First-principles data

YAcCs2S4 [P2/m, monoclinic], As_{S} center (next to 2 Ac and 1 Y), 1 out of 16 by r2SCAN -> lattice constant a 7.472 Å, lattice constant b 4.274 Å, lattice constant c 8.509 Å, mean distance from the doped site to its 3 nearest neighbours 3.067 Å, change in volume per atom 0.949 %
monoclinic WO3 [P21/c, monoclinic] by PBEsol -> lattice constant a 7.634 Å, lattice constant b 7.511 Å, lattice constant c 10.78 Å, β of the conventional cell 134.8 ° [experimental value: a = 7.297, b = 7.528, c = 7.68 Å (monoclinic, powder, P21/n setting, XRD Rietveld refinement, on the paper's own axes)]
Sc4Hf3ZrN8 [R-3m] by r2SCAN -> lattice constant a 6.386 Å, lattice constant c 15.66 Å
half-Heusler RhThSb by r2SCAN -> lattice constant a 6.703 Å [experimental value: a = 6.663 Å (MgAgAs type)]